First-principles data

Na4(O2)3 (R3c) by r2SCAN → mean atomic volume 11.8 Å³ per atom
F5LiV (C2/c, no. 15) by r2SCAN+U (remark: the magnetic order is undecided) → maximum on-site magnetic moment 0.77 Bohr magnetons, saturation magnetization 0.14 T, energy gain of the FM state over the most stable alternative spin configuration 0.0 meV per magnetic atom
C4H2O3Cl2 (P-1, no. 2) by HSE06 → theoretical minimum direct energy gap 4.66 eV
Ba4F6O (P4_2/nmc, no. 137) by r2SCAN → ρ 4.76 g cm⁻³, energy relative to competing phases 25 meV per atom, E_coh 5.38 eV per atom
AsCuGa2S2 (I-4m2, no. 119) by a photovoltaic cell's simulation (drift-diffusion, with HSE06's gap and AMSET on r2SCAN's bands) → monochromatic cell efficiency η at 450 nm 23.3 %, J–V curve fill factor at a laser wavelength of 450 nm 81 %, short-circuit responsivity under a 450 nm laser 354 mA/W, open-circuit photovoltage under laser excitation at 450 nm 0.81 V
GeMg6O8 (Fm-3m, no. 225) by G0W0@r2SCAN → theoretical minimum direct gap minus fundamental gap from G0W0, excluding exciton binding 0.00 eV
Li2ZnGeO4 (Pc), (10-2) surface by r2SCAN → surface energy γ 1.14 J/m2
Ni2PbSi (P2_1/c, no. 14), treated as non-magnetic by r2SCAN → E_form -0.16 eV per atom
Ag2MgSiSe4 (I-42m) by r2SCAN → optical dielectric constant calculated with r2SCAN 6.25
BLi2NaO8P2 (P-1, no. 2) by r2SCAN+rVV10 → E_form -2.56 eV per atom
Ra4Hf3O10 (I4/mmm), (001) surface by r2SCAN → surface energy γ 0.42 J/m2
Ni3Sn-type lanthanum trialuminide by r2SCAN → E_form -0.48 eV per atom; vs observed: formation enthalpy = -176 kJ/mol, or -0.456 eV/atom (powder, direct calorimetry)
PbRu4Sc5 (R-3m, no. 166) by the RPA on formation and cohesion (on r2SCAN's orbitals) → RPA energy of formation ΔE_f -0.52 eV per atom, cohesive energy E_coh from ACFDT-RPA 5.42 eV per atom
Ti2VIn (P4/mmm) by PBEsol → magnetic moment 0.00 μB/atom
Cu3Ni(OH)6Cl2 (R-3m) by r2SCAN+U+rVV10 → magnetic moment 0.00 μB/atom
AsCuK2 (Cmcm, no. 63) by r2SCAN+rVV10 → modulus of rigidity 12 GPa, Young's modulus E 31 GPa